We ran r²SCAN on Ti3VFe5Al [R-3m, no. 166] and found that its calculated Eg is 0.0 eV.
When K2AgCuO4 [Cmmm] is calculated with r²SCAN+rVV10, the crystallographic density Dx is 4.50 g/cc, the E_hull (compound itself excluded from the hull) is 7 meV per atom and the cohesive energy Ec is 3.56 eV atom⁻¹.
When TlP4F [P2_1/m, no. 11] is calculated with r²SCAN+rVV10, the net magnetization is 0.0 μB/atom.
We ran r²SCAN on BaReO3Cl3 [P1, no. 1] and found that its formation enthalpy is -2.0 eV atom⁻¹.
We ran r²SCAN on GdRuPH [P4/nmm, no. 129] and found that its shear modulus of elasticity is 81 GPa and its Young's modulus E is 197 GPa.
When BaPd4Ge4 [P4/mbm, no. 127] is calculated with r²SCAN, the formation enthalpy is -0.5 eV atom⁻¹.
We ran r²SCAN on calcium monoaluminate [P2/m, no. 10] and found that its bulk elastic modulus is 155 GPa.
When RhAs (Pnma) is measured, the volume is 15.09 Å³/atom (diffraction). When cherepanovite (rhodium monoarsenide) is calculated with r²SCAN, the volume is 16 Å³ per atom.
We ran r²SCAN on YHf4TaGa4 [Pm, no. 6] and found that its volume is 20 Å³ per atom.
We ran r²SCAN+D4 on AuAsTe [Pca2_1, no. 29] and found that its volume is 26 Å³ per atom.
When BeHF [C2/m, no. 12] is calculated with HSE, the calculated Eg is 6.8 eV.
When NaAgBr3 [P21/c] is calculated with HSE, the calculated Eg is 0.0 eV.
We ran r²SCAN on NaRhF6 [R-3] (remark: the magnetic order is undecided) and found that its maximum magnetic moment on an individual atom is 1.01 Bohr magnetons, its saturation magnetic polarisation Js is 0.00 T and its E(lowest non-FM order) − E(FM) is -1 meV per magnetic atom.
When TlCuMnTe2 [Cc, no. 9] is calculated with r²SCAN, the net magnetization is 0.0 μB/atom.
When Ca2AuSb [Fm-3m, no. 225] (share: 35) is calculated with HSE06 with 35% exact exchange, the Eg (HSE06, α = 35%) is 0.43 eV.
We ran GGA-PBE on Cs2NaI [R-3m, no. 166] and found that its formation enthalpy is -0.7 eV atom⁻¹.